DFT results

SevenNet-l3i5+D3(BJ) (machine-learned potential) run on CdZn3O4 [P3m1], (11-20) surface, 6.7 Å film finished: surface energy = 0.98 J/m²
PBEsol run on vanadium aluminum carbide MAX phase [No. 194] finished: formation energy = -0.58 eV per atom; vs measured: formation enthalpy -188 kJ/mol (give or take 0.037, at 298 K, from a reaction's equilibrium temperature)
PBE run on Ag (silver) [No. 166], (0001) facet, 14.6-Å-thick slab finished: density of states within about 0.2 eV of the Fermi level = 0.302 states/eV per atom
LDA run on AlSe (aluminum monoselenide) [No. 12], neutral native Se interstitial (Seᵢ), 36-atom simulation cell, Se-rich chemical potentials (remark: doubtful: it includes the strain energy of another functional's geometry) finished: formation energy = -0.54 eV
PBEsol run on PtPdGeSi [No. 11], (010) facet, 3.6-Å-thick slab finished: work function = 4.82 eV
PBE run on NbRu₂Al [No. 123], Al-site Ga (Ga_Al), 25% Ga doping finished: density of states within about 0.4 eV of the Fermi level = 0.310 states/eV per atom
LDA run on Nb₄TaC₃N₂ [No. 38] finished: density of states within about 0.4 eV of the Fermi level = 0.579 states/eV per atom
PBE run on cubic BaF2 [Fm-3m], neutral Li interstitial, 24-atom cell, Ba-rich finished: formation energy = 2.35 eV
PET-OMat-S (machine-learned potential) run on AuCu₂AsSe₄ [No. 111] finished: bulk modulus = 60 GPa
r2SCAN run on ZnHgS₂ [No. 8] finished: lattice constant a = 6.909 Å, lattice constant b = 11.98 Å, lattice constant c = 6.544 Å, density = 6.071 g/cm³, mean distance to the nearest neighbour = 2.389 Å, β of the conventional cell = 90.03 °
PBEsol run on TaSi₄C₅ [No. 156], neutral Si on the Ta site (Si_Ta), calculated in a cell of 40 atoms finished: density of states within about 0.4 eV of the Fermi level = 0.145 states/eV per atom
PBE run on KScO₂ [No. 166] finished: calculated widest gap near the Fermi level = 3.585 eV, calculated gap between filled and empty levels = 3.585 eV
HSE06@PBE run on CdHgS2 [P3m1], (11-20) surface, 8.4 Å film finished: calculated smallest direct gap = 2.150 eV
PBEsol run on HfMoAs₂ [No. 44] finished: lattice constant a = 3.341 Å, lattice constant b = 3.534 Å, lattice constant c = 11.73 Å
PBEsol run on hexagonal tungsten carbide, W-site Hf (Hf_W), substituted fraction x = 1/18 finished: lattice constant a = 2.912 Å, lattice constant c = 2.834 Å, mean distance from the doped site to its 6 nearest neighbours = 2.265 Å, change in volume per atom = 1.127 %
PET-OMat-S (machine-learned potential) run on LiCa2Mg2B3N6 [Fmmm] finished: formation energy = -1.02 eV per atom
PBEsol run on CoNi [Pmmn], (001) surface, 12.8 Å film finished: density of states within about 0.2 eV of the Fermi level = 1.200 states/eV per atom, spin polarisation near the Fermi level = -75.31 %, largest spin moment on one atom = 1.951 μB
PBE run on RuPdGe₂ [No. 4], (100) facet, 4.9-Å-thick slab finished: surface energy = 0.90 J/m²
PBE run on Ni3Sn-type Mg₃Cd, (0001) facet, 10.1-Å-thick slab (remark: doubtful) finished: density of states at the Fermi level = 0.291 states/eV per atom
r2SCAN run on Ba₂SrCo₃O₆ [No. 5] (remark: doubtful: it includes the strain energy of another functional's geometry) finished: energy of mixing from BaCoO2 and SrCoO2 in the P3121 structure = -3.757 meV/atom
r2SCAN run on NbVO₅ [No. 8], (010) facet, 9.3-Å-thick slab finished: mean distance to the nearest neighbour = 1.742 Å, distance between the film's outermost nuclei = 8.460 Å, shortest distance between two atoms = 1.598 Å
PBEsol+D3 run on CsLuS₂ [No. 194], (11-20) facet, 9.9-Å-thick slab (remark: doubtful: it includes the strain energy of another functional's geometry) finished: surface energy = 0.83 J/m²
PBEsol run on MgZn3F8 [Immm] finished: volume = 11.5 Å³ per atom
PBEsol run on Hf₃ZrTi₄Si₈ [No. 6], neutral missing Ti atom (v_Ti) (site 1 of 4), calculated in a cell of 32 atoms finished: density of states within about 0.4 eV of the Fermi level = 0.439 states/eV per atom